Simulation summary

formula, space group, case, functional, calculated band gap [eV], experiment
fluorite-type AuIn2, -, "(110) surface, 4.6 Å thick", LDA, 0.00, "bulk AuIn2 (Fm-3m): band gap = 0 eV (a metal, no gap)"
TiSiO4, #65, "(010) surface, 15.7 Å thick", HSE03, 2.09, -
Sc3In2N5, #71, -, r²SCAN, 1.55, -
MgCd2ZnS4, #8, -, HSE06@PBE, 2.71, -
Ba2ZrTiO6, #123, -, optB88-vdW, 2.25, "Ba2ZrTiO6 (alloy, Pm-3m): band gap = 3.3 eV (diffuse reflectance)"
Zn2SiO4, #55, "(010) surface, 4.7 Å thick", PBE0, 4.07, "bulk Zn2SiO4 (willemite, R-3): band gap = 5.4 eV"
ZrSSe, #156, "2D sheet, 3 layers thick", LDA, 0.36, "ZrSSe (P-3m1): band gap = 1.46 eV (single crystal, n-type, approximate)"
Bi3SbS2Te4, Cm, -, rev-vdW-DF2, 0.26, -